Calculated properties

WCr3Si8 (space group C222, #21) was studied in r2SCAN, where its calculated band-gap energy equals 0.00 eV.

Ti2Sn2Te3SSe4 (space group P1) (+3.6% shear strain between [010] and [001]) was studied in HSE06, where its calculated band-gap energy equals 0.93 eV.

Within r²SCAN+rVV10, Al2AsSbO8 (space group Cmmm) is found to have a calculated band-gap energy of 2.41 eV.

Within r²SCAN+rVV10, GaAl3N3As (space group P3m1) (on the lattice of GaAl3N3Sb) is found to have a calculated band-gap energy of 0.00 eV.

PdZr2N (space group R3m, #160) was studied in HSE06, where its calculated band-gap energy equals 0.00 eV.

AsSb3Se4Te2 (space group Pm) was studied in r²SCAN+rVV10, where its calculated band-gap energy equals 0.28 eV.

Within PBEsol+DMFT, ordered NiGa0.25Al0.75 (space group P4/mmm, #123) is found to have a calculated band-gap energy of 0.00 eV.

Within DD-RSH-CAM+SOC, wolframite indium tantalate (space group P2/c, #13) is found to have a calculated band-gap energy of 6.61 eV.

Within GW (G0W0@r²SCAN), rock-salt CdS (space group Fm-3m) is found to have a calculated band-gap energy of 1.23 eV. When CdS (hexagonal, P63mc) is measured, the band gap is 2.42 eV.

MgZnO2 (space group P-6m2) was studied in TASK, where its calculated band-gap energy equals 2.85 eV. In the lab, MgZnO2 (alloy, P63mc) shows a band gap of 4.5 eV (film).

PbTlYI6 (space group P312, #149) was studied in evGW0@r²SCAN, where its calculated band-gap energy equals 4.62 eV.

Within HSE06+D3, beta-gallium(II) sulfide is found to have a calculated band-gap energy of 2.55 eV. Experiment gives it a band gap of 2.58 eV (2H beta layered hexagonal, 300 K, optical absorption).

Within PBEsol, Ti3Si3Mo2Ru4 (space group I4/mmm, #139) is found to have a calculated band-gap energy of 0.00 eV.

AlB2-type vanadium diboride (space group P6/mmm, #191) (+4.5% shear strain between [0001] and [1-100]) was studied in r2SCAN, where its calculated band-gap energy equals 0.00 eV. Experiment gives unstrained VB2 (P6/mmm) a band gap of 0 eV (a metal, no gap).

Within LAK, ordered In0.25Ga0.25Al0.5P0.5Sb0.5 (space group Pm, #6) is found to have a calculated band-gap energy of 0.66 eV.

ZnMgLa2N (space group P4/mmm, #123) was studied in HISS, where its calculated band-gap energy equals 0.00 eV.